Calculated properties

## ordered Sc0.5Al0.5N (No. 160)
DFT-PBEsol results
elastic constant C33: 332.1 GPa
elastic constant C44: 31.50 GPa
Poisson's ratio (Hill average): 0.348
longitudinal speed of sound in a polycrystal: 8.471 km/s
transverse speed of sound in a polycrystal: 4.094 km/s
elastic Debye temperature: 593.1 K

## RuMoNbTi (No. 216)
DFT (r2SCAN) results
bulk modulus: 222 GPa

## VTaNbC2 (No. 160)
DFT-PBEsol results
density of states within about 0.2 eV of the Fermi level: 0.391 states/eV per atom
Drude plasma energy (mean over directions): 4.832 eV
Drude plasma energy (in the basal plane): 4.632 eV
Drude plasma energy (along c): 5.208 eV
resistivity times mean free path, ρλ (mean over directions): 12.27 10⁻¹⁶ Ω m²
resistivity times mean free path, ρλ (in the basal plane): 13.10 10⁻¹⁶ Ω m²

## antifluorite Li2Se, +1% biaxial strain in the (001) plane
DFT-PBEsol results
Poisson's ratio (Hill average): 0.187
longitudinal speed of sound in a polycrystal: 4.861 km/s
transverse speed of sound in a polycrystal: 3.017 km/s
elastic Debye temperature: 379.3 K

## MoW2 (No. 164)
DFT (r2SCAN) results
phonon-limited resistivity at 300 K: 5.2 μΩ cm

## A15 IrV3 (No. 223)
BLYP results
density of states within about 0.2 eV of the Fermi level: 0.709 states/eV per atom

## ordered Ta0.25Nb0.75 (No. 225)
PET-OMAD-S (machine-learned potential) results
shear modulus (Hill average): 20.84 GPa
Young's modulus (Hill average): 59.81 GPa
highest zone-centre vibration of the computed cell: 206.1 cm⁻¹
energy of mixing from Nb and Ta in the Im-3m structure: 4.154 meV/atom
Poisson's ratio (Hill average): 0.435
longitudinal speed of sound in a polycrystal: 4.087 km/s

## CsCl-type ZnY, +2% biaxial strain in the (001) plane
DFT-PBE results
density of states within about 0.2 eV of the Fermi level: 1.115 states/eV per atom
mean Fermi velocity: 2.941 10⁵ m/s
energy relative to the unstrained cell: 5.109 meV/atom
mean in-plane stress, positive in tension: 1.787 GPa

## NiB (No. 63), +2% biaxial strain in the (001) plane
DFT (r2SCAN) results
remark: without LO-TO splitting
highest zone-center phonon: 803 cm⁻¹

## antifluorite Na2Te
PBEsol on HSE06 bands+SOC results
electron mobility at 300 K (mean over directions): 132.9 cm²/(V s)

## GaCa (No. 63)
DFT-PBE results
volume: 26.3 Å³ per atom

## ordered In0.25Al0.75Sb (No. 215)
PET-OMAD-S (machine-learned potential) results
volume: 30.3 Å³ per atom

## wurtzite ZnS (P63mc), -1% uniaxial strain along [0001]
DFT (r2SCAN) results
electron effective mass: 0.20 electron masses
expt.: unstrained ZnS (P63mc): electron mass = 0.28 m_e (experimental value quoted from Madelung's 1992 compilation)

## cubic BaF2 (Fm-3m)
DFT-PBE results
volume: 20.5 Å³ per atom
expt.: volume = 19.86 Å³/atom (diffraction)

## Al2Ru3Ti (No. 164)
PET-OMAD-S (machine-learned potential) results
formation energy: -0.72 eV per atom

## PdHfSi (No. 62)
DFT-PBEsol results
shear modulus (Hill average): 102.0 GPa
Young's modulus (Hill average): 258.8 GPa
Poisson's ratio (Hill average): 0.268
longitudinal speed of sound in a polycrystal: 5.408 km/s
transverse speed of sound in a polycrystal: 3.044 km/s
elastic Debye temperature: 402.4 K

## rock-salt ScP (No. 225)
DFT-PBEsol results
electron-phonon coupling constant λ: 0.117
electrons' mean free path at 300 K: 30.59 nm

## delta′-NbN (No. 194), +1% biaxial strain in the (0001) plane
DFT (r2SCAN) results
lowest optical phonon at the zone centre (negative if imaginary): 163.3 cm⁻¹
resistivity from phonons at 300 K (in the basal plane): 19.99 μΩ cm
resistivity from phonons at 300 K (along c): 15.88 μΩ cm
electron-phonon coupling constant λ: 0.197
electrons' mean free path at 300 K: 14.39 nm
expt.: unstrained NbN (fcc, Fm-3m): resistivity = 78 μΩ cm; unstrained NbN (phase not stated): resistivity = 58 μΩ cm, electron–phonon coupling constant = 0.95 (femtosecond pump-probe reflectivity)

## stishovite (SiO2) (No. 136), at 16 GPa
rigid-ion Morse (force field) results
volume: 8.0 Å³ per atom
expt.: SiO2 (P42/mnm) at ambient pressure: volume = 7.75 Å³/atom (diffraction)

## ordered Hf0.5Zr0.5N (No. 187)
DFT (r2SCAN) results
bulk modulus: 267 GPa

## NbRh (P4/mmm)
PET-OMAD-S (machine-learned potential) results
volume: 15.3 Å³ per atom
expt.: volume = 15.38 Å³/atom (diffraction)

## TiSiC2 (No. 115), -2% biaxial strain in the (110) plane
DFT (r2SCAN) results
computed smallest direct gap: 0.500 eV

## AlRu (No. 221), on the lattice of RuSi
DFT-PBEsol results
mean distance to the nearest neighbour: 2.520 Å
mean distance from the Al site to its 8 nearest neighbours: 2.520 Å

## NbTi3N4 (No. 221)
DFT-PBEsol results
density of states within about 0.2 eV of the Fermi level: 0.421 states/eV per atom
shear modulus (Hill average): 204.9 GPa
Young's modulus (Hill average): 503.6 GPa
elastic constant C11: 715.6 GPa
elastic constant C12: 107.3 GPa
elastic constant C44: 156.5 GPa